Computed values

| crystal | symmetry | case | observed | method | remark | result |
|---|---|---|---|---|---|---|
| AgTaO3 (silver tantalate) | R-3c | - | AgTaO3 (perovskite type): density 9.244 g/cm³ (X-ray cell volume) | PBEsol | - | a 5.480 Å; cell length c 13.81 Å; mass density 9.345 g/cc; nearest-neighbor distance averaged over all atoms 2.067 Å; average nearest-neighbor distance around Ag (CN = 3) 2.368 Å |
| ordered SnSe0.5S1.5 | C2 | - | - | r²SCAN | - | a 11.61 Å; b-axis length 5.916 Å; cell length c 6.008 Å; mass density 3.833 g/cc; nearest-neighbor distance averaged over all atoms 2.433 Å; lattice parameter β (conventional cell) 119.9 ° |
| Hf2CN | C2/m | - | - | r²SCAN | - | a 10.75 Å; b-axis length 3.243 Å; cell length c 5.615 Å; mass density 13.19 g/cc; nearest-neighbor distance averaged over all atoms 2.275 Å; lattice parameter β (conventional cell) 100.0 ° |
| BiSbSe3 | - | 2D sheet, 2L, θ = 180°, Se atop Bi | - | PBE+D3(BJ) | - | a 4.068 Å; nearest-neighbor distance averaged over all atoms 2.861 Å; geometric thickness (center to center of the outermost atoms) 16.56 Å; centre-to-centre interlayer spacing 9.602 Å |
| HfTe2 (hafnium(IV) telluride) | - | 2D sheet, parallel-stacked bilayer, Te on top of Te | - | PBE+D3(BJ) | - | a 3.893 Å; nearest-neighbor distance averaged over all atoms 2.875 Å; geometric thickness (center to center of the outermost atoms) 10.96 Å; centre-to-centre interlayer spacing 7.370 Å |
| Cu3Te2 | P4mm | - | - | PBEsol | - | a 3.994 Å; cell length c 5.904 Å; mass density 7.862 g/cc; nearest-neighbor distance averaged over all atoms 2.603 Å; average nearest-neighbor distance around Te (CN = 5) 2.653 Å |
| CuPt-ordered Ga0.5Al0.5As | - | - | - | PBE | - | a 4.069 Å; cell length c 19.91 Å; mass density 4.303 g/cc; nearest-neighbor distance averaged over all atoms 2.487 Å; average nearest-neighbor distance around Ga (CN = 4) 2.497 Å |
| NiPtSi2 | Pmn2_1 | - | - | LDA | - | a 3.468 Å; b-axis length 5.307 Å; cell length c 5.725 Å; mass density 9.769 g/cc; nearest-neighbor distance averaged over all atoms 2.326 Å; average nearest-neighbor distance around Si (CN = 8) 2.495 Å |
| GeSb2Se4 | - | 2D sheet, 2L, parallel, top-layer Se over bottom-layer Sb | - | rev-vdW-DF2 | - | a 3.995 Å; nearest-neighbor distance averaged over all atoms 2.786 Å; geometric thickness (center to center of the outermost atoms) 23.94 Å; centre-to-centre interlayer spacing 13.45 Å |
| WO2 | - | sheet | - | rev-vdW-DF2 | - | a 2.830 Å; nearest-neighbor distance averaged over all atoms 2.051 Å; geometric thickness (center to center of the outermost atoms) 2.478 Å |
| InS | - | sheet, two layers, turned 180°, S over a hollow | - | PBE+D3(BJ) | - | a 3.880 Å; nearest-neighbor distance averaged over all atoms 2.537 Å; geometric thickness (center to center of the outermost atoms) 13.20 Å; centre-to-centre interlayer spacing 8.014 Å |
| ordered In0.5Ga0.5S0.5Te0.5 | - | 2D sheet, bilayer, 180° twist, S above a hollow site | - | PBE+D3(BJ) | - | a 3.992 Å; nearest-neighbor distance averaged over all atoms 2.601 Å; geometric thickness (center to center of the outermost atoms) 13.16 Å; centre-to-centre interlayer spacing 8.090 Å |
| AlInScN3 | Imm2 | - | - | PBE | - | a 3.127 Å; b-axis length 4.529 Å; cell length c 9.402 Å; mass density 5.706 g/cc; nearest-neighbor distance averaged over all atoms 2.141 Å; average nearest-neighbor distance around Al (CN = 6) 2.155 Å |
| Ti2Te2P | - | 2D sheet, 2L, parallel, top-layer Te over bottom-layer P | - | r2SCAN+D3(BJ) | - | a 3.623 Å; nearest-neighbor distance averaged over all atoms 2.593 Å; geometric thickness (center to center of the outermost atoms) 15.95 Å; centre-to-centre interlayer spacing 9.672 Å |
| PbGeSe2Te | - | 2D sheet, bilayer, 180° twist, Se on top of Se | - | rVV10 | - | a 4.235 Å; nearest-neighbor distance averaged over all atoms 2.789 Å; geometric thickness (center to center of the outermost atoms) 16.69 Å; centre-to-centre interlayer spacing 9.605 Å |
| NiSi2 | Fm-3m | - | a = 5.4 Å (C1), density 4.83 g/cm³ | PBE | - | a 5.445 Å; mass density 4.726 g/cc; nearest-neighbor distance averaged over all atoms 2.358 Å; average nearest-neighbor distance around Ni (CN = 8) 2.358 Å |
| Zr3CN | R-3 | - | - | PBEsol | - | a 5.656 Å; cell length c 15.81 Å; mass density 6.820 g/cc; nearest-neighbor distance averaged over all atoms 2.268 Å; average nearest-neighbor distance around Zr (CN = 4) 2.291 Å |
| hcp cobalt metal | - | - | a = 2.5, c = 4.1 Å (hcp, 298 K), density 8.9 g/cm³ (α, hexagonal) | PBEsol | - | a 2.452 Å; cell length c 3.961 Å; mass density 9.489 g/cc; nearest-neighbor distance averaged over all atoms 2.435 Å; average nearest-neighbor distance around Co (CN = 12) 2.443 Å |
| Cr2Se2Te | - | 2D sheet, 2L, twist angle 0°, Te aligned over a subsurface Se atom | - | rev-vdW-DF2 | - | a 3.665 Å; nearest-neighbor distance averaged over all atoms 2.581 Å; geometric thickness (center to center of the outermost atoms) 15.29 Å; centre-to-centre interlayer spacing 9.190 Å |
| GeSSe | - | 2D sheet, 2L, parallel, top-layer S over bottom-layer Se | - | PBE+D3(BJ) | - | a 3.501 Å; nearest-neighbor distance averaged over all atoms 2.478 Å; geometric thickness (center to center of the outermost atoms) 9.475 Å; centre-to-centre interlayer spacing 6.560 Å |
| WSSe | - | sheet, two layers, parallel, Se over a hollow | - | PBE+D3(BJ) | - | a 3.218 Å; nearest-neighbor distance averaged over all atoms 2.454 Å; geometric thickness (center to center of the outermost atoms) 9.474 Å; centre-to-centre interlayer spacing 6.212 Å |
| ordered In0.5Ga0.5Se | - | 2D sheet, 2L, θ = 180°, Se atop Ga | - | PBE+D3(BJ) | - | a 3.892 Å; nearest-neighbor distance averaged over all atoms 2.571 Å; geometric thickness (center to center of the outermost atoms) 13.33 Å; centre-to-centre interlayer spacing 8.211 Å |
| C (carbon) | - | 2D sheet, bilayer, 0° twist, C at the hollow site | - | rev-vdW-DF2 | - | a 2.465 Å; nearest-neighbor distance averaged over all atoms 1.423 Å; geometric thickness (center to center of the outermost atoms) 3.345 Å; centre-to-centre interlayer spacing 3.344 Å |
| ordered In0.5Ga0.5O | - | 2D sheet, 2L, θ = 180°, O atop In | - | PBE+D3(BJ) | doubtful | a 3.306 Å; geometric thickness (center to center of the outermost atoms) 10.20 Å; centre-to-centre interlayer spacing 6.056 Å |
| TlPbI3 | Cmcm | - | a = 4.625, b = 14.885, c = 11.857 Å (diffraction, on the paper's own axes), density 6.6 g/cm³ (measured density) | r²SCAN | - | a 4.662 Å; b-axis length 15.23 Å; cell length c 11.90 Å; mass density 6.227 g/cc; nearest-neighbor distance averaged over all atoms 3.285 Å; average nearest-neighbor distance around Tl (CN = 8) 3.702 Å |
| RbAu3PI | P3m1 | - | - | PBEsol | - | a 5.872 Å; cell length c 6.239 Å; mass density 7.436 g/cc; nearest-neighbor distance averaged over all atoms 2.591 Å |
| Heusler SnAg2Li | - | - | a = 6.592 Å (X-ray diffraction) | PBEsol | - | a 6.548 Å; mass density 8.077 g/cc; nearest-neighbor distance averaged over all atoms 2.835 Å; average nearest-neighbor distance around Sn (CN = 8) 2.835 Å |
| CdSc2Se4 | - | sheet, two layers, turned 180°, Se over Sc | - | PBE+D3(BJ) | - | a 4.156 Å; nearest-neighbor distance averaged over all atoms 2.554 Å; geometric thickness (center to center of the outermost atoms) 22.84 Å; centre-to-centre interlayer spacing 12.96 Å |
| GaInNAs | P3m1 | - | - | PBE | - | a 3.807 Å; cell length c 6.270 Å; mass density 5.769 g/cc; nearest-neighbor distance averaged over all atoms 2.159 Å; average nearest-neighbor distance around In (CN = 3) 2.283 Å |
| InSbSe2Te | - | 2D sheet, 2L, parallel, top-layer Te over bottom-layer In | - | PBE+D3(BJ) | - | a 4.058 Å; nearest-neighbor distance averaged over all atoms 2.844 Å; geometric thickness (center to center of the outermost atoms) 16.39 Å; centre-to-centre interlayer spacing 9.668 Å |
| GeSe2 | - | sheet, two layers, parallel, Se over a deeper Se | - | PBE+D3(BJ) | - | a 3.586 Å; nearest-neighbor distance averaged over all atoms 2.568 Å; geometric thickness (center to center of the outermost atoms) 8.999 Å; centre-to-centre interlayer spacing 5.959 Å |
| ordered In0.5Ga0.5S | - | 2D sheet, parallel-stacked bilayer, S on top of S | - | PBE+D3(BJ) | - | a 3.722 Å; nearest-neighbor distance averaged over all atoms 2.446 Å; geometric thickness (center to center of the outermost atoms) 13.54 Å; centre-to-centre interlayer spacing 8.593 Å |